Simulation summary

When CuNiP2Sr2 in P-6m2 is calculated with DFT-HSE06, the enthalpy of formation is -0.90 eV/atom.
When rock-salt CCr (biaxial ε∥ = -1.6%, (110) plane) is calculated with DFT (LDA), the density of states within about 0.2 eV of the Fermi energy is 1.012 states/eV per atom, the mean Fermi velocity ⟨vF⟩ is 3.229 10⁵ m/s, the maximum atom-resolved spin moment is 0.000 μB, the energy difference ΔE with respect to the unstrained lattice is 8.362 meV atom⁻¹ and the average in-plane stress (tensile positive) is -10.30 GPa.
When C2GeSnY6 in Fm-3m is calculated with DFT-PBEsol, the density of states within about 0.4 eV of the Fermi energy is 0.410 states/eV per atom, the arithmetic mean of the Voigt and Reuss shear moduli is 66.79 GPa, the VRH Young's modulus is 160.1 GPa, the highest phonon frequency at q = 0 for the cell used in the calculation is 500.3 1/cm, the excess enthalpy over a mechanical mixture of Pm-3m Y3SnC and Pm-3m Y3GeC is 3.486 meV atom⁻¹ and the Poisson's ratio νH in the Hill approximation is 0.199.
We ran DFT-PBEsol on AsBi2K4PSr4 in I4mm (remark: doubtful) and found that its ε∞ (isotropic average) is 6.704 and its direction-averaged n(0) is 2.589.
When Ba2HfS2Se2 in I4/mmm (+2.4% equibiaxial strain in (001), other strain components zero) is calculated with SG4, the energy difference ΔE with respect to the unstrained lattice is 14.56 meV atom⁻¹ and the average in-plane stress (tensile positive) is 3.344 GPa.
We ran GW (G0W0@HSE06) on BrLaTe in P4/nmm (in the unit cell of LaTeCl) and found that its theoretical E_gap is 1.05 eV.
In the lab, AgTi3 (P4/mmm) shows a volume of 17.31 Å³/atom (diffraction). We ran LAK on AgTi3 in Pm-3n and found that its cell volume per atom is 17.5 Å^3/atom.
When Al4GeHfO10 in Amm2 is calculated with DFT-PBEsol, the lowest zone-centre optic mode frequency (negative when imaginary) is 121.9 1/cm.
We ran r2SCAN+SOC on CoCu in Pm-3m and found that its density of states within about 0.2 eV of the Fermi energy is 0.898 states/eV per atom, its maximum atom-resolved spin moment is 1.808 μB and its largest orbital moment magnitude on any atom is 0.104 μB.
When NiSbSn in F-43m is calculated with SCAN, the enthalpy of formation is -0.09 eV/atom.
When N4RuVZr2 in P3m1 is calculated with TPSS, the cell volume per atom is 10.8 Å^3/atom.
When ordered PbSe0.75Te0.25 in Cmmm is calculated with HSE12, the cell volume per atom is 30.6 Å^3/atom.
When Ti5Pt3 in Im-3m (on the lattice of Ti5Rh3) is calculated with DFT (LDA), the density of states within about 0.2 eV of the Fermi energy is 0.809 states/eV per atom.
When AuPd in P-6m2 is calculated with SCAN+rVV10, the cell volume per atom is 15.8 Å^3/atom.
We ran WC on Pb4Cd2Se5Te in P-3m1 (+0.75% biaxial strain in the (0001) plane) and found that its theoretical Eg^dir is 0.233 eV.
When ScGaAl2N4 in Cmmm (+2% biaxial strain in the (100) plane) is calculated with HSE06+BSE, the BSE refractive index at 589 nm is 2.620.
We ran DFT-HSE06 on CaF6Ge in Fm-3m (at 4 GPa) and found that its theoretical Eg^dir is 9.131 eV.
When Li2NiO2 in P-3m1 is calculated with BLYP, the maximum atom-resolved spin moment is 1.531 μB.
We ran vdW-DF3-opt2 on BGa3In2Sb6 in Pmm2 and found that its theoretical E_gap is 0.00 eV.
When Al2CuNi in I-4m2 is calculated with rVV10, the cell volume per atom is 12.9 Å^3/atom.
When ordered ZrGe0.25Sn0.75 in P-43m is calculated with PET-OMat-S (machine-learned potential), the enthalpy of formation is 0.52 eV/atom.
When C4GeSi4Sn in I-4 (+1.5% [001] uniaxial strain, lateral dimensions fixed) is calculated with DFT-PBEsol, the energy difference ΔE with respect to the unstrained lattice is 2.555 meV atom⁻¹ and the axial stress under uniaxial loading (tensile positive) is 4.159 GPa.
When Cl6MgMo in R-3 is calculated with DFT-PBEsol, the transverse acoustic velocity vT in polycrystalline form is 2.539 km/s and the θD from the mean sound velocity is 297.5 K.
When In3Ti in I4/mmm is calculated with PET-MAD-S 1.6 (machine-learned potential), the bulk modulus is 71 GPa.
When AgRu3Ti4 in Pmmm is calculated with optB88-vdW, the density of states within about 0.2 eV of the Fermi energy is 0.665 states/eV per atom.
When AlAs4Ga2In in I-4 is calculated with DFT-PBEsol, the cell volume per atom is 24.0 Å^3/atom.
We ran optB88-vdW on Al7As3Bi2P2 in R3m and found that its density of states within about 0.4 eV of the Fermi energy is 0.070 states/eV per atom.
We ran PET-OMat-S (machine-learned potential) on ZrRuAu2 in P4/mmm (remark: without LO-TO splitting) and found that its ω_max(Γ) is 181 1/cm.
When BaNiZnBr6 in P312 is calculated with WC, the magnetic moment per atom is 0.22 μB/atom.
We ran DFT-r2SCAN on In2Zn in Cmmm (in the unit cell of MgIn2) and found that its density of states within about 0.2 eV of the Fermi energy is 0.408 states/eV per atom, its unscreened plasma energy averaged over polarisation directions is 9.904 eV and its ρ0λ averaged over transport directions is 7.479 10⁻¹⁶ Ω m².
We ran r2SCAN+rVV10 on Al2Cu2Hf2NiRh in P-4m2 and found that its density of states within about 0.2 eV of the Fermi energy is 0.530 states/eV per atom.
When AsCd2ClI2Mg in Pm is calculated with r2SCAN+D3(BJ), the effective mass of electrons is 0.24 m_e.